{"formula": "Zn₂CdO₃", "sg": "#36", "xc": "evGW0@r2SCAN", "calculated bandgap energy [eV]": 1.48}
{"formula": "Pb₃Hg₂S₂Te₃", "sg": "#8", "xc": "PBEsol", "mass density [g cm⁻³]": 8.546, "mean NN distance [Å]": 2.834, "cell parameter a [Å]": 15.02, "b-axis lattice constant [Å]": 4.314, "length of lattice vector c [Å]": 10.33, "conventional unit cell angle β [°]": 121.5}
{"formula": "TlAgCdS2", "sg": "P2/c", "xc": "HSE06", "E_form [eV/atom]": -0.40}
{"formula": "PdCuIn₂", "sg": "#187", "xc": "BEEF-vdW", "remark": "doubtful", "avg. Fermi velocity vF [10⁵ m/s]": 7.252}
{"formula": "Zr6CAs", "sg": "R-3", "xc": "r2SCAN+SOC", "calculated bandgap energy [eV]": 0.00}
{"formula": "NbAu₂", "sg": "#191", "xc": "MACE-MPA-0 (machine-learned potential)", "second-order elastic constant C44 [GPa]": 39.87, "Poisson's ratio (Hill)": 0.355, "isotropic aggregate VP [km s⁻¹]": 4.242, "polycrystalline shear wave velocity [km s⁻¹]": 2.012, "Debye temperature ΘD from the average sound velocity [K]": 259.5}
{"formula": "tetragonal lead tungsten oxide", "xc": "PBEsol", "V/N [Å^3/atom]": 14.8, "expt.": "volume 15.04 Å³/atom (290 K, diffraction)"}
{"formula": "C8H10N2", "sg": "P21/c", "case": "at 6 GPa", "xc": "evGW@r2SCAN", "calculated bandgap energy [eV]": 9.33}
{"formula": "TiNi₃", "sg": "#166", "xc": "PBEsol", "E_form [eV/atom]": -0.51, "expt.": "TiNi3 (P63/mmc): formation enthalpy -175 kJ/mol, or -0.454 eV/atom (solution calorimetry in liquid Al)"}
{"formula": "KRhF₆", "sg": "#148", "case": "+1% biaxial strain parallel to (101̄0)", "xc": "r2SCAN", "V/N [Å^3/atom]": 14.3}
{"formula": "Ca2IrAlO6", "sg": "C2/m", "xc": "PBEsol", "remark": "doubtful", "V/N [Å^3/atom]": 10.8}
{"formula": "Ag₇Pb₃", "sg": "#12", "case": "2.5 GPa", "xc": "r2SCAN", "cell parameter a [Å]": 15.65, "b-axis lattice constant [Å]": 4.279, "length of lattice vector c [Å]": 6.168, "mass density [g cm⁻³]": 11.35, "mean NN distance [Å]": 2.967, "d_min(Ag–first shell) [Å]": 2.954}
{"formula": "CrTa₄NbSi₆", "sg": "#10", "xc": "PBEsol+DMFT", "largest paramagnetic-state d-shell local moment at long times [Bohr magnetons]": 2.756, "max. d-shell μ_inst [Bohr magnetons]": 3.144}
{"formula": "La4CoBi2", "sg": "I4/mmm", "xc": "HSE06", "E_form [eV/atom]": -0.73}
{"formula": "C₃H₉ClSi", "sg": "#11", "case": "4 GPa", "xc": "GLLB-SC", "hole effective mass (harmonic mean over directions) [m0]": 1.620}
{"formula": "manganese fluorotitanate (MnTiF₆)", "sg": "#148", "xc": "PBEsol", "E_form [eV/atom]": -3.02}
{"formula": "MnFe₃Ni₁₂", "sg": "#123", "case": "fixed MnPd₃Ni₁₂ cell", "xc": "HSE06", "magnetization M [Bohr magnetons per atom]": 1.49}
{"formula": "hexaindium heptasulfide (In₆S₇)", "sg": "#11", "case": "uniaxially strained by -1.6% along [010]", "xc": "PET-MAD-S 1.6 (machine-learned potential)", "V/N [Å^3/atom]": 23.2, "expt.": "unstrained In6S7 (P21/m): volume 22.86 Å³/atom (diffraction)"}
{"formula": "C₆H₁₂N₂S₄Sn", "sg": "#15", "xc": "PBEsol", "me* [m0]": 2.21}
{"formula": "gamma-trisilicon tetranitride", "case": "uniaxially strained by -0.8% along [110]", "xc": "HSE06", "remark": "doubtful: the differences between the cells may be largely numerical noise or rounding", "me* [m0]": 0.38, "expt.": "Si3N4 (amorphous): electron mass 0.5 m_e (film, approximate value)"}
{"formula": "AlGa3Ge4O14", "sg": "P1", "xc": "TASK", "calculated bandgap energy [eV]": 4.86}
{"formula": "Sc₄TaNbCo₆", "sg": "#139", "xc": "PBEsol+SOC", "density of states within about 0.4 eV of the Fermi energy [states/eV per atom]": 0.854, "maximum site-projected spin moment [Bohr magnetons]": 0.791, "largest single-atom μ_orb (magnitude) [Bohr magnetons]": 0.044}
{"formula": "Au₄AgSn", "sg": "#65", "xc": "PET-MAD-S 1.6 (machine-learned potential)", "V/N [Å^3/atom]": 18.8}
{"formula": "ordered Rb₀.₅K₀.₅As₃", "sg": "#97", "xc": "HSE06", "calculated bandgap energy [eV]": 0.00}